| crystal | symmetry | theory | remark | net spin moment [Bohr magnetons per atom] | experiment |
|---|---|---|---|---|---|
| Fe21O23 | P1 | r2SCAN+U | - | 0.0 | - |
| cubic AuBiAs | P213, no. 198 | DFT-r2SCAN | - | 0.0 | - |
| orthorhombic ThCu5Sn | Pnma, no. 62 | DFT-r2SCAN | - | 0.0 | - |
| monoclinic CsV5Se8 | C2/m, no. 12 | r2SCAN+rVV10 | - | 0.7 | - |
| hexagonal CaZn2In | P63/mmc, no. 194 | DFT-r2SCAN | - | 0.0 | - |
| TbFeO3 | Pnma | DFT-HSE06 | 4f moments left out | 0.0 | - |
| monoclinic Ba5Sb2O2 | C2/m, no. 12 | DFT-r2SCAN | - | 0.0 | - |
| galena (lead sulfide) | Fm-3m, no. 225 | optB86b-vdW | - | 0.0 | - |
| orthorhombic Tb3Cu4Sn2Ge2 | Immm, no. 71 | DFT-r2SCAN | 4f moments left out | 0.0 | - |
| Sb4(BO4)(PO4)3 | Cm | vdW-DF-cx | - | 0.0 | - |
| triclinic Lu17Al6OsO36 | P1, no. 1 | DFT-r2SCAN | the magnetic order is undecided | 0.0 | - |
| manganochromite (manganese chromite) | - | DFT-r2SCAN | the magnetic order is undecided | 0.3 | net moment 0.157 μB/atom (roughly, in a non-collinear spiral order, at 5 K, from magnetisation curves, on a powder) |
| monoclinic Li4NiFe3(PO4)4 | Pm, no. 6 | r2SCAN+U | - | 0.1 | - |
| cubic TiWTc2 | Fm-3m, no. 225 | MS2 | - | 0.0 | - |
| triclinic Ba16BeMn7I48 | P-1, no. 2 | r2SCAN+U+rVV10 | the magnetic order is undecided | 0.1 | - |
| CaGeO3 | Cmcm | r2SCAN+rVV10 | - | 0.0 | - |
| triclinic Ba8Ca8Mo7SeF56 | P1, no. 1 | r2SCAN+U | the magnetic order is undecided | 0.3 | - |
| tetragonal Pt4Zn3Ga | I4/mmm, no. 139 | DFT-r2SCAN | - | 0.0 | - |
| triclinic Mg4Cd8Zn4OTe15 | P1, no. 1 | HSEsol | - | 0.0 | - |
| HoMgNi | P-62m | DFT-r2SCAN | 4f moments left out | 0.0 | - |
| tetragonal CuZn2AlSe4 | I-42m, no. 121 | r2SCAN+rVV10 | - | 0.0 | - |
| orthorhombic Ni2RhB | Pnma, no. 62 | DFT-r2SCAN | - | 0.2 | - |